DFT results

r2SCAN gives ZrV2C (space group Cmcm) (+1.2% biaxial strain in the (010) plane) a lattice parameter a of 3.213 Å, a lattice parameter b of 9.167 Å, a cell length c of 7.089 Å, a ρ of 6.524 g/cm3, an average nearest-neighbor distance of 2.297 Å and a shortest C nearest-neighbour distance of 2.210 Å.

PBEsol gives GdNi2P2 (space group I4/mmm) a lattice parameter a of 3.849 Å, a cell length c of 9.321 Å, a ρ of 8.095 g/cm3 and an average nearest-neighbor distance of 2.395 Å.

r2SCAN predicts that LaLiCu<sub>2</sub>Ni<sub>2</sub> (space group P-3m1) has a lattice parameter a of 4.047 Å, a cell length c of 6.640 Å, a ρ of 6.883 g/cm3, an average nearest-neighbor distance of 2.509 Å, a shortest La nearest-neighbour distance of 2.990 Å and a longest La bond length in the first coordination shell of 3.320 Å.

r2SCAN predicts that TaNb<sub>2</sub>SiC<sub>4</sub> (space group P3m1) (ordered, space group P3m1, 40% unlike pairs) has a lattice parameter a of 3.296 Å, a cell length c of 11.23 Å, a ρ of 6.959 g/cm3 and an average nearest-neighbor distance of 2.014 Å.

HSE06+D3 predicts that C<sub>8</sub>H<sub>16</sub>N<sub>2</sub>O<sub>8</sub>S<sub>2</sub> (space group P-1) (at p = 1.5 GPa) has a lattice parameter a of 5.176 Å, a lattice parameter b of 6.362 Å, a cell length c of 10.15 Å, a ρ of 1.795 g/cm3, an average nearest-neighbor distance of 1.140 Å and a shortest H nearest-neighbour distance of 1.023 Å. Experimentally, C8H16N2O8S2 (P-1) has a = 5.254, b = 6.59, c = 10.342 Å (single crystal, 125 K, single-crystal X-ray diffraction, on the paper's own axes).

PBEsol gives TiCo<sub>7</sub> (space group P-6m2) (biaxially strained by -0.75% in the (0001) plane) (remark: doubtful) a lattice parameter a of 4.939 Å, a cell length c of 4.035 Å, a ρ of 8.969 g/cm3, an average nearest-neighbor distance of 2.432 Å, a shortest Co nearest-neighbour distance of 2.386 Å and a longest Co bond length in the first coordination shell of 2.553 Å.

HSE06+D3 gives C<sub>2</sub>H<sub>4</sub>O<sub>2</sub>SSe (space group Pc) (-2% uniaxial deformation along [010]) a lattice parameter a of 5.730 Å, a lattice parameter b of 5.301 Å, a cell length c of 8.933 Å, a ρ of 2.389 g/cm3, an average nearest-neighbor distance of 1.278 Å and a shortest O nearest-neighbour distance of 1.432 Å. In the lab, C2H4O2SSe (Pc) shows a = 5.62, b = 5.429 Å (single crystal, 173 K, single-crystal X-ray diffraction, on the paper's own axes).

r2SCAN gives Zr<sub>4</sub>NiGaN<sub>2</sub> (space group P-6m2) a lattice parameter a of 3.261 Å, a cell length c of 13.44 Å, a ρ of 6.995 g/cm3, an average nearest-neighbor distance of 2.409 Å, a shortest Ni nearest-neighbour distance of 2.680 Å and a longest Ni bond length in the first coordination shell of 2.680 Å.

r2SCAN predicts that hexagonal MnFeGe (+3% uniaxial deformation along [1-100]) has a lattice parameter a of 4.250 Å, a cell length c of 5.206 Å, a ρ of 7.720 g/cm3, an average nearest-neighbor distance of 2.443 Å, a longest Mn bond length in the first coordination shell of 2.967 Å and a mean lateral strain ε<sub>lat</sub> of -2.174 %. Measurements on unstrained MnFeGe (Ni2In type, P63/mmc) find a = 4.104, c = 5.224 Å.

r2SCAN gives Ta<sub>4</sub>Ni (space group Fmmm) a lattice parameter a of 3.484 Å, a lattice parameter b of 4.410 Å, a cell length c of 21.59 Å, a ρ of 15.67 g/cm3 and an average nearest-neighbor distance of 2.668 Å.

HSE06 predicts that AlAsO<sub>4</sub> (space group C222<sub>1</sub>) has a lattice parameter a of 7.307 Å, a lattice parameter b of 7.312 Å, a cell length c of 7.250 Å, a ρ of 2.845 g/cm3 and an average nearest-neighbor distance of 1.686 Å. Experiment gives AlAsO4 (trigonal, P3121) a density of 3.359 g/cm³.

HSE06+D3 gives C6H8N10O10 (space group P-1) (at 6 GPa) a lattice parameter a of 6.318 Å, a lattice parameter b of 6.431 Å, a cell length c of 7.610 Å, a ρ of 2.226 g/cm3, an average nearest-neighbor distance of 1.198 Å and a shortest H nearest-neighbour distance of 1.016 Å. In the lab, C6H8N10O10 (P-1) shows a = 6.713, b = 6.77, c = 8.138 Å (173 K, X-ray diffraction, on the paper's own axes).

r²SCAN+D3(BJ) gives Sb<sub>3</sub>Ga<sub>3</sub>N<sub>5</sub>As (space group P3m1) (at p = 1 GPa) a lattice parameter a of 3.236 Å, a cell length c of 22.49 Å, a ρ of 5.857 g/cm3, an average nearest-neighbor distance of 2.042 Å, a shortest Ga nearest-neighbour distance of 1.872 Å and a longest Ga bond length in the first coordination shell of 1.887 Å.

HSE06 gives InVO<sub>4</sub> (space group Cmcm) (at p = 5 GPa) a lattice parameter a of 5.702 Å, a lattice parameter b of 8.288 Å, a cell length c of 6.539 Å, a ρ of 4.939 g/cm3, an average nearest-neighbor distance of 1.758 Å and a shortest In nearest-neighbour distance of 2.121 Å. Measurements on InVO4 (Cmcm) find a = 5.758, b = 8.53, c = 6.587 Å (powder X-ray diffraction, on the paper's own axes). Measurements on InVO4 (phase not stated) at ambient pressure find a density of 4.61 g/cm³ (crystalline phase).

r²SCAN+rVV10 predicts that CdSn2O2Br2 (space group C2/m) has a lattice parameter a of 12.60 Å, a lattice parameter b of 3.735 Å, a cell length c of 8.280 Å, a ρ of 5.708 g/cm3, an average nearest-neighbor distance of 2.352 Å and a β (conventional cell) of 126.0 °.

r2SCAN gives MgHg<sub>7</sub>S<sub>4</sub>Se<sub>4</sub> (space group P3m1) (biaxially strained by +2.4% in the (11-20) plane) a lattice parameter a of 4.313 Å, a cell length c of 28.59 Å, a ρ of 6.933 g/cm3, an average nearest-neighbor distance of 2.608 Å, a shortest Se nearest-neighbour distance of 2.622 Å and a longest Se bond length in the first coordination shell of 2.718 Å.

HSE06 gives InGeP (space group P3m1) (biaxially strained by +0.75% in the (0001) plane) a lattice parameter a of 4.142 Å, a cell length c of 10.12 Å, a ρ of 4.822 g/cm3, an average nearest-neighbor distance of 2.473 Å, a shortest In nearest-neighbour distance of 2.529 Å and a longest In bond length in the first coordination shell of 2.659 Å.

PBEsol predicts that TiRuO<sub>3</sub> (space group R-3m) has a lattice parameter a of 4.757 Å, a cell length c of 8.090 Å, a ρ of 6.187 g/cm3 and an average nearest-neighbor distance of 2.015 Å.

r²SCAN+rVV10 predicts that TiZrVTe<sub>6</sub> (space group Cm) (biaxially strained by +0.8% in the (001) plane) has a lattice parameter a of 14.98 Å, a lattice parameter b of 3.844 Å, a cell length c of 9.423 Å, a ρ of 6.194 g/cm3, an average nearest-neighbor distance of 2.780 Å and a shortest Zr nearest-neighbour distance of 2.845 Å.

r2SCAN predicts that LaPd4Al3 (space group C2/m) (-1% biaxial strain in the (0001) plane) has a lattice parameter a of 7.352 Å, a lattice parameter b of 4.245 Å, a cell length c of 9.309 Å, a ρ of 7.647 g/cm3, an average nearest-neighbor distance of 2.617 Å and a shortest La nearest-neighbour distance of 3.148 Å.

HSE06 predicts that Cd<sub>3</sub>Mg<sub>3</sub>S<sub>2</sub>Se<sub>4</sub> (space group P3m1) has a lattice parameter a of 4.223 Å, a cell length c of 20.52 Å, a ρ of 4.140 g/cm3, an average nearest-neighbor distance of 2.548 Å, a shortest Mg nearest-neighbour distance of 2.441 Å and a longest Mg bond length in the first coordination shell of 2.582 Å.

r2SCAN gives MnO (space group Cm) (at p = 2 GPa) a lattice parameter a of 5.560 Å, a lattice parameter b of 3.374 Å, a cell length c of 8.356 Å, a ρ of 4.652 g/cm3, an average nearest-neighbor distance of 2.018 Å and a shortest O nearest-neighbour distance of 2.014 Å. In the lab, MnO (Fm-3m) at ambient pressure shows a density of 5.39 g/cm³ (single crystal, 298 K).

r2SCAN predicts that Fe2PtPd3Ni2 (space group Pmmm) has a lattice parameter a of 3.719 Å, a lattice parameter b of 3.761 Å, a cell length c of 7.644 Å, a ρ of 11.54 g/cm3 and an average nearest-neighbor distance of 2.645 Å.

r2SCAN predicts that Cs<sub>3</sub>AuGe<sub>4</sub> (space group Pmmn) (biaxially strained by -1.2% in the (001) plane) has a lattice parameter a of 7.173 Å, a lattice parameter b of 12.99 Å, a cell length c of 6.178 Å, a ρ of 5.112 g/cm3, an average nearest-neighbor distance of 2.954 Å and a shortest Ge nearest-neighbour distance of 2.543 Å. Experimentally, Cs3AuGe4 (Pmmn) has a = 7.179, b = 12.993, c = 6.122 Å (on the paper's own axes).